Computed values

With PW91, we obtain for RhPtAl2 [C2/m, monoclinic] a ΔHf of -0.8 eV/atom. With TASK, we obtain for ordered Sr0.5Ca0.5SnO3 [P4/mmm, tetragonal] a computed smallest valence-to-conduction band gap at the same k-point of 3.712 eV. With PBEsol+U, we obtain for ZnAl2O4 spinel [Fd-3m] (+1.2% biaxial strain in the (001) plane) a computed band gap Eg of 4.2 eV. With GGA-PBEsol, we obtain for HgBe3S3Se [P3m1, trigonal] (remark: doubtful: the gap is so narrow that the bands may be crossed or inverted) a computed smallest valence-to-conduction band gap at the same k-point of 0.131 eV. With PET-OMAD-S (machine-learned potential), we obtain for thortveitite-type In2Ge2O7 [C2/m] a mean atomic volume of 13 Å³ per atom. As measured, it has a volume of 12.73 Å³/atom (300 K, diffraction). Calculations on HfZrTiN3 [P3m1, trigonal] (biaxially strained by -1.5% in the (0001) plane) with GGA-PBEsol yield a lattice parameter along the a axis of 3.089 Å, a c-axis length of 7.739 Å, a ρ_calc of 9.337 g/cm³, a ⟨dNN⟩ of 2.177 Å, a minimum first-shell distance around Ti of 2.122 Å and a maximum distance from Ti to its first-shell neighbors of 2.163 Å. Calculations on ordered GaTe0.5Se0.5 [R3m, rhombohedral] with PET-OMAD-S+D3(BJ) (machine-learned potential) yield a mean atomic volume of 25 Å³ per atom. With PET-OMat-S (machine-learned potential), we obtain for SnGe [P3m1] (-1.2% biaxial strain in the (0001) plane) a mean atomic volume of 30 Å³ per atom. Calculations on KLaTi2O6 [Amm2, orthorhombic] with GGA-PBEsol yield a lattice parameter along the a axis of 7.801 Å, a lattice parameter b of 5.495 Å, a c-axis length of 5.496 Å, a ρ_calc of 5.212 g/cm³, a ⟨dNN⟩ of 2.079 Å and a minimum first-shell distance around O of 1.900 Å. Calculations on TaWS3Se [P3m1, trigonal] with DFT-LDA yield a N(E) within ~0.2 eV of EF of 0.409 states/eV per atom. Calculations on ordered Sn0.25Ge0.75S [C2/m, monoclinic] with PET-MAD-S 1.6 (machine-learned potential) yield a mean atomic volume of 21 Å³ per atom. Calculations on GeSi2O6 [C222, orthorhombic] (under uniaxial strain of -1.5% in the [001] direction) with rigid-ion Morse (force field) yield a total energy per atom referenced to zero strain of 0.898 meV/atom and a uniaxial stress (tension positive) of -1.254 GPa. Calculations on Cu2ZnPbS4 [Pmn21, orthorhombic] with PET-OMat-S (machine-learned potential) yield a mean atomic volume of 21 Å³ per atom. With DFT-LDA, we obtain for ZnTiCl6 [R-3, rhombohedral] a directionally averaged hole effective mass (harmonic mean) of 0.871 m₀. Calculations on HfSeS [P-3m1, trigonal] with DFT-LDA yield a mean atomic volume of 22 Å³ per atom. Calculations on ordered In0.5Ga0.25Al0.25As [Pmm2, orthorhombic] (-2.4% (100) biaxial strain, out-of-plane dimension fixed) with GGA-PBE yield a CBM effective mass of 0.06 m₀. Calculations on MgZn3O4 [Amm2] (-1.6% uniaxial strain along [010]) with rigid-ion Morse (force field) yield a total energy per atom referenced to zero strain of 0.942 meV/atom and a uniaxial stress (tension positive) of -1.646 GPa. With GLLB-SC, we obtain for cubic PbZrO3 [Pm-3m] a computed band gap Eg of 4.7 eV. With GGA-PBEsol, we obtain for Sr2HfSnO6 [I4/m] (-2% biaxial strain in the (001) plane) a mean atomic volume of 13 Å³ per atom. Calculations on spinel FeCr2S4 [Fd-3m, cubic] with r2SCAN meta-GGA (remark: not the ground state) yield a maximum local spin moment of 3.412 Bohr magnetons. Measurements on it find an ordered moment of 4.2 μB (powder, for Fe, neutron diffraction). Calculations on ordered Sn0.125Si0.375Ge0.5 [P3m1, trigonal] (shear strain of +3% between the [0001] and [1-100] directions) with r2SCAN meta-GGA yield a N(E) within ~0.2 eV of EF of 0.064 states/eV per atom, a total energy per atom referenced to zero strain of 2.857 meV/atom and a stress in shear of 1.317 GPa. Calculations on h-BN [P63/mmc, hexagonal] (biaxially strained by +0.5% in the (0001) plane) with HSE06@PBE yield a computed smallest valence-to-conduction band gap at the same k-point of 4.774 eV. When BN (hexagonal (h-BN), P63/mmc) is measured, the smallest direct gap is 6.45 eV (film, doped, 300 K, photocurrent excitation spectroscopy). With GGA-PBE, we obtain for Pd4Al3Si [R3, rhombohedral] a mean atomic volume of 15 Å³ per atom. With GGA-PBEsol, we obtain for CsN2 [I4/mmm, tetragonal] a computed band gap Eg of 0.0 eV. With GGA-PBE, we obtain for SnSi6Ge7 [C2] (-1% biaxial strain in the (100) plane) a computed smallest valence-to-conduction band gap at the same k-point of 0.895 eV. Calculations on Sr2SbNbO6 [Pmm2, orthorhombic] with MACE-MPA-0 (machine-learned potential) yield a ΔHf of -2.5 eV/atom. Calculations on TiPt3S6Se2 [P3m1, trigonal] (biaxially strained by -1.2% in the (0001) plane) with GFN1-xTB (tight binding) yield a N(E) within ~0.4 eV of EF of 0.646 states/eV per atom, a total energy per atom referenced to zero strain of 1.630 meV/atom and a ⟨σ∥⟩ (tension positive) of -1.069 GPa. Calculations on InBNSb [P3m1, trigonal] (+2.4% (0001) biaxial strain, out-of-plane dimension fixed) with PET-MAD-S 1.6 (machine-learned potential) (remark: without LO-TO splitting) yield a highest phonon wavenumber at q = 0 (without LO–TO splitting) of 877 1/cm. Calculations on ordered Sn0.4375Ge0.125Si0.4375 [P3m1, trigonal] (pressure: 4 GPa) with PET-MAD-S 1.6 (machine-learned potential) yield a mean atomic volume of 25 Å³ per atom. Calculations on HfWO4 [Pc, monoclinic] with GGA-PBE yield a ΔHf of -2.6 eV/atom. With GGA-PBEsol, we obtain for ordered Mg0.25Cd0.5Hg0.25S [P1, triclinic] a mean atomic volume of 24 Å³ per atom. With r2SCAN meta-GGA, we obtain for lautite (CuAsS) (+2% (001) biaxial strain, out-of-plane dimension fixed) a ⟨dNN⟩ of 2.292 Å, a minimum first-shell distance around Cu of 2.308 Å and a maximum distance from Cu to its first-shell neighbors of 2.419 Å.